Simulation summary

crystal  space group  system  theory  remark  volume [Å³/atom]  experiment
La$_2$PtO$_2$  I4/mmm  -  WC  -  19.3  -
moganite (silicon(IV) oxide)  C2/c  +1.5% biaxial strain in the (010) plane  BKS (force field)  doubtful  12.4  unstrained SiO2 (C2/c): volume = 12.67 Å³/atom (298 K, diffraction)
Y$_2$PdAg  P4/mmm  +1% biaxial strain in the (110) plane  r2SCAN  -  22.8  -
ordered Ta$_{0.5}$Nb$_{0.5}$  Fd$\bar{3}$m  -  AM05  -  17.6  -
Ta2W4Ti  R-3m  -  r2SCAN+SOC  -  16.4  -
Co$_7$Ga  Fm$\bar{3}$m  -  HSE06  -  11.7  -
BiSb3STe5  R3m  -  r2SCAN+rVV10  -  31.6  -
TiVCSi  P$\bar{3}$m1  -  rMS-RPBEl  -  12.1  -
KNaZn$_2$P$_2$  P4mm  -  HSE06  -  21.5  -
Ga2Al5As2Sb5  R3m  +1.2% uniaxial strain along [0001]  Hartree-Fock  -  28.6  -
Cr$_2$InB$_2$  Cmmm  +3% uniaxial strain along [010]  SevenNet-l3i5 (machine-learned potential)  -  11.5  -
In$_4$SiGe$_3$P$_4$  Cm  -  Hartree-Fock  -  25.5  -
Ba$_2$N (dibarium nitride)  P4/nmm  -  HSE06  -  45.4  Ba2N (R-3m): volume = 35.03 Å³/atom (293 K, diffraction)
AlZrZn$_2$  P4/mmm  -  PET-MAD-S 1.6 (machine-learned potential)  doubtful: it relaxed to a cell whose proportions differ from the given one's by over 8%  16.6  -
ordered PbSe$_{0.5}$Te$_{0.5}$  Pmm2  +2.4% uniaxial strain along [010]  optB88-vdW  -  33.4  -
In$_4$NAs$_2$P  P3m1  -  r2SCAN  -  24.4  -
GaAl$_2$As$_3$  P3m1  -  GFN1-xTB (tight binding)  -  22.4  -
BiSb3Te6  R3m  -  rVV10  -  34.6  -
TiTaWAg  P4mm  -  vdW-DF2  -  18.4  -
NbNi$_2$Al$_3$  P4/mmm  -  PET-OMat-S (machine-learned potential)  -  13.6  -
chalcopyrite AgAlS2  I-42d  -  PBEsol  -  20.7  volume = 20.80 Å³/atom (diffraction)
Mg$_2$Sn$_4$S$_5$Se  Pmm2  -  r2SCAN  -  23.1  -
CdPbPAs  R3m  -  OFR2  -  28.0  -
In$_3$GaAsSb$_3$  R3m  -  PET-MAD-S 1.6 (machine-learned potential)  -  31.8  -
Sr$_3$OS$_2$  P$\bar{3}$m1  -  HSE06  -  23.7  -
BaLuO6Br  P312  at 9 GPa  SevenNet-l3i5 (machine-learned potential)  -  14.9  -
VGa  Cmcm  -  PBEsol  -  13.7  -
BeCd$_2$S$_3$  I$\bar{4}$m2  -  TM  -  20.9  -
SrYZn$_4$  Immm  -  r2SCAN+SOC  -  22.1  -
Ti$_2$MoAl$_5$  Pmmm  -  PBEsol  -  15.3  -
CaMgZnAl  F$\bar{4}$3m  -  OFR2  -  20.6  -
MgZr3  Pm-3m  -  mBEEF  -  22.1  -